Calculations on wurtzite GaSb (-1% [11-20] uniaxial strain) with PW91 yield a lowest optical phonon at the zone centre (negative if imaginary) of 39.37 cm⁻¹.
With DFT-LDA, we obtain for HfSnO4 (Cmmm) (-1.5% uniaxial strain along [010]) a lowest optical phonon at the zone centre (negative if imaginary) of 78.87 cm⁻¹.
With MACE-MPA-0 (machine-learned potential), we obtain for orthorhombic NiRb2Te2 (Immm) (ε = +2% along [010], all other strain components zero) a lowest optical phonon at the zone centre (negative if imaginary) of 41.42 cm⁻¹.
With DFT (PBE), we obtain for trigonal As2In3Sb (P3m1) a lowest optical phonon at the zone centre (negative if imaginary) of 36.24 cm⁻¹.
Calculations on In2AlPAs2 (Imm2) with DFT (PBE) yield a lowest optical phonon at the zone centre (negative if imaginary) of 50.96 cm⁻¹.
Calculations on cubic BN (F-43m) (+3% biaxial strain parallel to (111)) with DFT (PBE) yield a lowest optical phonon at the zone centre (negative if imaginary) of 927.1 cm⁻¹, a mean electronic relative permittivity of 4.688, a long-wavelength refractive index (mean over directions) of 2.165 and a birefringence (extraordinary less ordinary index) of -0.051. When unstrained BN (F-43m) is measured, the electronic permittivity is 4.5. When unstrained BN (hexagonal layered (hBN), P63/mmc) is measured, the size of the birefringence is 0.9 (single crystal, at 250 nm, optically negative, imaging spectroscopic ellipsometry). When unstrained BN (zincblende, F-43m) is measured, the refractive index is 2.117 (visible range).
With DFT (PBE), we obtain for hexagonal BiLi3 (P6_3/mmc) a lowest optical phonon at the zone centre (negative if imaginary) of 39.05 cm⁻¹.
With PET-OMat-S (machine-learned potential), we obtain for orthorhombic B2Ga2W (Imm2) a lowest optical phonon at the zone centre (negative if imaginary) of 111.6 cm⁻¹.
Calculations on trigonal CNb2 (P-3m1) with DFT (PBE) yield a lowest optical phonon at the zone centre (negative if imaginary) of 148.6 cm⁻¹.
With DFT-LDA, we obtain for litharge (OPb) (+0.75% biaxial strain parallel to (001)) a lowest optical phonon at the zone centre (negative if imaginary) of 86.03 cm⁻¹.
Calculations on cubic Na3PSe4 (I-43m) with DFT-LDA yield a lowest optical phonon at the zone centre (negative if imaginary) of 61.56 cm⁻¹.
Calculations on monoclinic S2SnZn (Pm) with MACE-MPA-0 (machine-learned potential) yield a lowest optical phonon at the zone centre (negative if imaginary) of 70.25 cm⁻¹.
With PET-OMat-S (machine-learned potential), we obtain for tetragonal BiMgSbSc (P4/nmm) a lowest optical phonon at the zone centre (negative if imaginary) of 48.83 cm⁻¹.
Calculations on ScIn2GaN4 (P3m1) with DFT (PBE) yield a lowest optical phonon at the zone centre (negative if imaginary) of 64.19 cm⁻¹.
With PET-OMat-S (machine-learned potential), we obtain for CeZr (R-3m) a lowest optical phonon at the zone centre (negative if imaginary) of 34.08 cm⁻¹.
Calculations on rhombohedral ordered Ga0.5Al0.5N (R3m) (+2% biaxial strain parallel to (0001)) with PET-MAD-S 1.6 (machine-learned potential) yield a lowest optical phonon at the zone centre (negative if imaginary) of 189.1 cm⁻¹.
Calculations on orthorhombic O4SiTi (Cmmm) (+1% biaxial strain parallel to (001)) with rigid-ion Morse (force field) yield a lowest optical phonon at the zone centre (negative if imaginary) of 85.26 cm⁻¹.
Calculations on ZrVSi4 (P2/c) with SevenNet-0 (machine-learned potential) yield a lowest optical phonon at the zone centre (negative if imaginary) of 74.08 cm⁻¹.
With DFT (PBE), we obtain for monoclinic KSbSe2 (P2/c) (-4.5% biaxial strain parallel to (100)) a lowest optical phonon at the zone centre (negative if imaginary) of 24.56 cm⁻¹.
Calculations on tetragonal AsFSr2 (P4/mmm) with DFT-LDA yield a lowest optical phonon at the zone centre (negative if imaginary) of -26.34 cm⁻¹.
Calculations on beta-CdH2O2 (-2.4% (0001) biaxial strain, out-of-plane dimension fixed) with PBE+D3(BJ) yield a lowest optical phonon at the zone centre (negative if imaginary) of 250.4 cm⁻¹, a mean electronic relative permittivity of 3.552, a long-wavelength refractive index (mean over directions) of 1.885 and a birefringence (extraordinary less ordinary index) of -0.179. Measurements on unstrained CdH2O2 (P-3m1) find a refractive index of 1.802 (at 589 nm, in the basal plane).
With DFT (PBEsol), we obtain for trigonal ordered GaP0.5As0.5 (P3m1) (shear strain of +1.5% between the [11-20] and [1-100] directions) a lowest optical phonon at the zone centre (negative if imaginary) of 63.18 cm⁻¹.
With EAM (force field), we obtain for FeCo2Pd (P2/m) a lowest optical phonon at the zone centre (negative if imaginary) of 85.32 cm⁻¹.
With MACE-MPA-0 (machine-learned potential), we obtain for tetragonal K5Sb3Sr2 (I4/mmm) a lowest optical phonon at the zone centre (negative if imaginary) of 35.09 cm⁻¹.